Calculated properties

At the DFT-HSE06 level, the magnesium beryllium zinc telluride Mg₂BeZn₂Te₅ in I4̄m2, no. 119 (uniaxially strained by -1.6% along [110]) shows a volume of 29.1 Å³ per atom.
At the PET-OMat-S (machine-learned potential) level, the La-Zn-Ga-Al compound LaZn₂GaAl in Imm2, no. 44 shows a volume of 20.0 Å³ per atom.
According to DFT-PBEsol, the Y-Lu-Ru-Ni compound YLu₅Ru₄Ni₂ in I4/mmm, no. 139 (P = 4.5 GPa) has a volume of 17.2 Å³ per atom.
According to WC, Zr₄GaSiC₂ in P6̄m2, no. 187 has a volume of 16.2 Å³ per atom.
At the DFT-r2SCAN level, the sodium lithium molybdenum oxide NaLi₂MoO₄ in I4̄, no. 82 shows a volume of 12.4 Å³ per atom.
At the DFT-PBEsol level, the Sc-Ni-Cd compound ScNi₂Cd in Fm3̄m, no. 225 shows a volume of 14.7 Å³ per atom.
According to DFT (LDA), AlB2-type ZrB2 in P6/mmm (+2% uniaxial strain along [0001]) has a volume of 10.0 Å³ per atom. In the lab, unstrained ZrB2 (P6/mmm) shows a volume of 10.18 Å³/atom (diffraction).
According to r2SCAN+rVV10, GaBiC in R-3m has a volume of 17.9 Å³ per atom.
At the rVV10 level, C₁₄H₄Se₁₂ in P1̄, no. 2 shows a volume of 17.3 Å³ per atom.
According to WC, ZrTaNb in P3m1 has a volume of 18.9 Å³ per atom.
At the PET-OMat-S (machine-learned potential) level, FeCoNi2 in Imm2 shows a volume of 11.0 Å³ per atom.
At the PET-OMAD-S (machine-learned potential) level, SbVO₄ in Cmc2₁, no. 36 shows a volume of 12.6 Å³ per atom.
At the DFT (LDA) level, the Ti-Rh-Pt-Cu compound TiRhPtCu in Pmmm, no. 47 shows a volume of 13.3 Å³ per atom.
According to DFT-PBEsol, the iridium germanide IrGe in P2₁3, no. 198 has a volume of 14.4 Å³ per atom. When IrGe (Pnma) is measured, the volume is 15.37 Å³/atom (diffraction).
According to DFT-PBEsol, the Sr-La-Cu-Ag compound SrLa₂Cu₃Ag₃ in P6̄2m, no. 189 (uniaxially strained by +0.8% along [112̄0]) has a volume of 22.4 Å³ per atom.
At the DFT-HSE06 level, the magnesium zinc sulfide MgZn₆S₇ in R3m, no. 160 shows a volume of 20.2 Å³ per atom.
According to mBEEF, the lanthanum yttrium indium oxide LaYIn₂O₆ in P4/mmm, no. 123 has a volume of 14.0 Å³ per atom.
According to EAM (force field), the Ta-Co compound Ta₂Co in I4/mcm, no. 140 (-2% biaxial strain parallel to (110)) has a volume of 15.4 Å³ per atom. Experimentally, unstrained Ta2Co (I4/mcm) has a volume of 15.49 Å³/atom (diffraction).
At the PET-OMat-S (machine-learned potential) level, the Fe-Sn compound Fe₅Sn in P3̄m1, no. 164 (-1.5% biaxial strain parallel to (0001)) shows a volume of 12.7 Å³ per atom.
According to DFT-r2SCAN, silver hexafluoroantimonate(V) in Fm3̄m, no. 225 has a volume of 19.9 Å³ per atom. Measurements on AgSbF6 (Ia-3) find a volume of 14.93 Å³/atom (diffraction).
At the DFT-PBEsol level, the copper gallium manganese selenide Cu₂GaMnSe₄ in Aem2, no. 39 (remark: not the ground state) shows a volume of 21.4 Å³ per atom.
At the MACE-MPA-0 (machine-learned potential) level, HgZn4SeTe4 in Cm (at 4.5 GPa) shows a volume of 27.4 Å³ per atom.
According to DFT-r2SCAN, Ta2W2Ir in I4/mmm has a volume of 16.4 Å³ per atom.
According to DFT-r2SCAN, pyrochlore-type lanthanum zirconate (-2% biaxial strain parallel to (001)) has a volume of 14.0 Å³ per atom. When unstrained La2Zr2O7 (Fd-3m) is measured, the volume is 14.26 Å³/atom (diffraction).